First-principles data

trigonal VTi2Si2C5 [No. 156], -1.5% biaxial strain in the (11-20) plane by DFT (PBEsol) -> strain component in the direction normal to (11-20) 1.324 %
triclinic C9H5N [No. 2], at 4 GPa by HLE16 (remark: doubtful) -> CBM effective mass 5.55 m₀
monoclinic Ta2MoGe2Si4 [No. 5], at 9 GPa by DFT (r2SCAN) -> theoretical band gap 0.00 eV
Cs2UO2Cl4 [C2/m] by LDA+U (remark: doubtful) -> hole effective mass m_h* harmonically averaged over directions 3.980 m₀
rhombohedral CdHgZn3Se5 [No. 160] by DFT (r2SCAN) -> mean atomic volume 25.3 Å3/atom
BaNb2O6 [Pmma], -1.6% biaxial strain in the (010) plane by hybrid DFT (HSE06) -> theoretical minimum direct band gap 3.828 eV [expt.: unstrained BaNb2O6 (C2221): band gap 3.84 eV (powder, diffuse reflectance)]
trigonal Pt2NiCuAl6 [No. 156] by MACE-MPA-0 (machine-learned potential) -> formation enthalpy -0.69 eV atom⁻¹
trigonal RbCoGaF6 [No. 149] by WC -> largest single-site spin moment (m_max) 2.640 μ_B
orthorhombic BeAg2GeSe4 [No. 40] by DFT (PBEsol) -> mean atomic volume 22.9 Å3/atom
NbVO5 [P4/nmm], +2% uniaxial strain along [001], other dimensions held by DFT (PBEsol) -> theoretical band gap 1.67 eV
Na2ScCrSe4 [P2/m], spins parallel by B1WC -> theoretical band gap 1.43 eV
orthorhombic BaSrNi2Zn2Ge4 [No. 21], at 4 GPa by hybrid DFT (HSE06) -> density of states N(E) averaged over approximately E_F ± 0.2 eV 0.352 states/eV per atom